{"formula": "vulcanite (copper(II) telluride)", "sg": "No. 59", "xc": "PBE+D3(BJ)", "unit-cell parameter a [Å]": 3.140, "lattice parameter b [Å]": 3.992, "c lattice constant [Å]": 6.802, "experimental value": "a = 3.155, b = 4.092, c = 6.956 Å (diffraction, on the paper's own axes)"}
{"formula": "GeBi2Te4", "case": "sheet, under +3% of biaxial strain in its plane", "xc": "DFT-PBE", "unit-cell parameter a [Å]": 4.467, "distance between the outermost atomic planes [Å]": 11.02}
{"formula": "Ti₂InN MAX phase", "case": "Zn substitutional on In (Zn_In), on 1 of 8 sublattice sites", "xc": "DFT-PBEsol", "unit-cell parameter a [Å]": 3.045, "c lattice constant [Å]": 13.81, "⟨d⟩ from the doped site to its 12 NNs [Å]": 2.977, "relative variation of the volume per atom [%]": -1.041}
{"formula": "CuAu-ordered GaP₀.₅As₀.₅", "case": "Ge substitutional on Ga (Ge_Ga), dopant: Ge, 6.25%", "xc": "DFT-PBEsol", "unit-cell parameter a [Å]": 3.933, "c lattice constant [Å]": 5.565, "⟨d⟩ from the doped site to its 4 NNs [Å]": 2.444, "relative variation of the volume per atom [%]": 0.883}
{"formula": "NiCuIn", "sg": "P3m1", "xc": "DFT (LDA)", "unit-cell parameter a [Å]": 4.212, "c lattice constant [Å]": 5.227, "crystal density [g/cm^3]": 9.806, "average nearest-neighbour interatomic distance [Å]": 2.545, "closest atom–atom distance [Å]": 2.506}
{"formula": "ordered Ge₀.₅Si₄.₅C₂", "sg": "No. 8", "xc": "DFT-r2SCAN", "unit-cell parameter a [Å]": 15.03, "lattice parameter b [Å]": 3.394, "c lattice constant [Å]": 8.459}
{"formula": "Ca₄PBiO", "sg": "No. 107", "xc": "DFT-PBE", "unit-cell parameter a [Å]": 4.607, "c lattice constant [Å]": 16.34}
{"formula": "ZrNbN2", "sg": "P-6m2", "xc": "DFT-PBEsol", "unit-cell parameter a [Å]": 3.042, "c lattice constant [Å]": 5.517}